DFT (r2SCAN) gives Ni3Al [P63/mmc] (remark: doubtful: it includes the strain energy of another functional's geometry) a formation energy of -0.4 eV per atom. Experimentally, Ni3Al (L1_2, Pm-3m) has a formation enthalpy of -36.6 kcal/mol, or -0.397 eV/atom.
EV93 predicts that a neutral chlorine vacancy defect (VCl) (1-fold site) in iodine monochloride (ICl) [Cm] (32-atom cell) has a calculated widest gap in the density of states around E$_F$ of 1.527 eV and a calculated energy gap between occupied and unoccupied states of 0.068 eV.
EAM (force field) predicts that Ta$_6$Ag$_3$Au [Amm2] (remark: doubtful: it relaxed to a cell whose proportions differ from the given one's by over 8%) has a shear modulus (VRH average) of 45.79 GPa, a Hill Young's modulus E$_H$ of 124.2 GPa, a max. Γ phonon freq. (computed cell) of 164.8 cm-1, a ΔH$_{mix}$ relative to Ta$_3$Ag$_2$ (I4/mmm) and Ta$_3$Au$_2$ (I4/mmm) of -5.406 meV per atom, a ν$_H$ of 0.356 and a speed of sound (longitudinal, polycrystalline) of 3.746 km/s.
DFT (PBEsol) predicts that a neutral copper vacancy defect (VCu) in LaPdCuZn [R3m] (32-atom cell, from the pure elements) has a formation energy E$_f$ of 0.5 eV.
DFT (PBEsol) predicts that Na5AuBrCl3 [Cm] (remark: doubtful) has an electron effective mass m* of 0.57 mₑ.
DD-RSH-CAM predicts that nitrogen-site carbon (CN) in GaAl$_3$N$_4$ [I$\bar{4}$2m] (1 in 20) (remark: doubtful) has a calculated widest gap in the density of states around E$_F$ of 2.456 eV. Experimentally, Al0.75Ga0.25N (alloy, wurtzite, P63mc) has a band gap of 5.25 eV (film, 300 K, deep-UV photoluminescence).
WC predicts that a two-dimensional (2D) nanosheet of Hf$_3$S$_3$Se$_2$Te (remark: doubtful) has an ionisation energy of 5.2 eV.
optPBE-vdW gives a neutral interstitial oxygen atom (O$_{i}$) in K$_2$Ag$_2$TiS$_4$ [C222] (36-atom cell, from the pure elements) (remark: doubtful: it includes the strain energy of another functional's geometry) a formation energy E$_f$ of -0.9 eV.
DFT (r2SCAN) predicts that Ta substituting for Zr in Zr2Pd9Zn [P4/mmm] (1 in 4) has an average DOS within approximately ±0.4 eV of the Fermi level of 0.390 states/eV per atom.
HSE12 gives neutral tellurium on the sulfur site (TeS) (site 1 of 4) in a sheet of Sb$_6$S$_4$Te$_5$ (30-atom cell) (remark: doubtful) an ionisation energy of 5.3 eV.
HSEsol gives a two-dimensional (2D) nanosheet of HfSeTe [P2$_1$/m] (2 layers) a calculated electronic band gap of 0.3 eV.
WC predicts that Bi substituting for Ge (next to 1 Si and 3 Sn) in SnGe4Si [P3m1] (1 in 16) (remark: doubtful: it includes the strain energy of another functional's geometry) has a substitution energy E$_{sub}$ of 1.0 eV.
DFT (r2SCAN) gives cadmium-site aluminum (AlCd) (site 6 of 7) in MgCd$_7$SSe$_7$ [P3m1] (1 in 21) a unit-cell parameter a of 4.307 angstrom, a c-axis lattice parameter of 27.93 angstrom, an average distance from the dopant site to its 4 nearest neighbors of 2.428 angstrom and a volumetric strain based on volume per atom of -0.158 %.
r²SCAN+SOC gives the (10$\bar{1}$1) face of barium disilicide (BaSi$_2$) [P6/mmm] (11.6 Å film) a workfunction of 3.0 eV.
DFT (r2SCAN) predicts that the (101) surface of Fe3Pt2 [I4/mmm] (7.9 Å film) has a magnetization M of 2.1 Bohr magnetons per atom.
rev-vdW-DF2 predicts that a two-dimensional (2D) nanosheet of VSnS$_2$Se$_2$ [P2/m] (2 layers) (remark: doubtful: the cells may differ in a second way, such as a distortion that only some of them made, so their differences needn't come from the stated change) has a magnetization M of 0.1 Bohr magnetons per atom.